Calculated properties

compound; symmetry; system; expt.; functional; cell volume per atom [Å³ per atom]
Ni2 Ra1 Sb2; C2/m; -; -; r2SCAN+rVV10; 24.0
La1 Zn4; I4/mmm; -; La1 Zn4 (Cmcm): volume = 20.01 Å³/atom (296 K, diffraction); PBE; 19.9
CaCl2; R-3m; -; CaCl2 (Pnnm): volume = 28.09 Å³/atom (diffraction); r2SCAN; 29.0
Fe(OH)3; R3c; -; -; r2SCAN+U+rVV10; 7.7
Ag2 Cs1 K1 Te2; P3̄m1; -; -; r2SCAN+rVV10; 33.6
Cu5 Lu1 S4; P2/m; NSP calculation; -; PBE; 16.9
C1 V1 Zr1; P4/nmm; -; -; PBE; 13.6
Ba1 Pd1; Pm3̄m; -; -; PBE; 29.6
YAuPb; F-43m; -; volume = 25.39 Å³/atom (diffraction); PBE; 26.8
As1 H3 O4; P2₁; -; -; r2SCAN; 12.6
Cr1 O4 Re1; C2/m; -; volume = 10.23 Å³/atom (diffraction); r2SCAN+rVV10; 10.2
NiAs-type manganese bismuth; -; -; volume = 24.50 Å³/atom (diffraction); r2SCAN+rVV10; 23.8
Ca1 Mg1 S8 Sn3; R3m; -; -; r2SCAN; 24.2
Ba1 Ir2 Zn3; P6/mmm; -; -; r2SCAN; 19.0
As1 Sc1 Yb1; I4/mmm; -; -; r2SCAN+rVV10; 22.5
vanadium(III) fluoride; Pnma; -; VF3 (R-3c): volume = 12.95 Å³/atom (diffraction); r2SCAN+U; 12.8
C1 Hf3 P3 Ta2; P6₃/mcm; -; -; r2SCAN; 14.9
B1 Fe1 Mn1 O4; Pnma; -; -; r2SCAN; 9.6
Pt1 Sb1 Sn2 Sr1; I4mm; -; -; r2SCAN; 26.7
Hf1 N2 U1; P4₂/mmc; -; -; r2SCAN; 13.1
CrF2; Immm; -; CrF2 (P21/c): volume = 12.96 Å³/atom (diffraction); r2SCAN+U; 12.7
Gd1 O6 V1 W1; P2₁; -; -; r2SCAN; 12.4
LaCuMgS3; Cmcm; -; -; r2SCAN+rVV10; 19.1
CeRuCu; P4/nmm; -; -; r2SCAN; 17.7
Pb2 Sn3 Te5; R3̄m; -; -; r2SCAN; 33.4
As1 Cr1 Ni6; Fm3̄m; -; -; PBE; 11.4
Cs1 Eu1 F3; Pm3̄m; -; -; PBE; 22.7
Al1 Ba3 Cl1 S4; I4/mcm; -; Al1 Ba3 Cl1 S4 (Pnma): volume = 27.31 Å³/atom (296 K, diffraction); PBE; 27.3
copper chromium diselenide; R3m; -; -; r2SCAN; 18.6
Ge4 Se3 Te1; R3̄m; -; -; r2SCAN+rVV10; 25.0
potassium hexaiodotellurate; P4/mnc; -; -; r2SCAN+rVV10; 41.3
Cs8 Te3; Pm3̄m; -; -; PBE; 68.9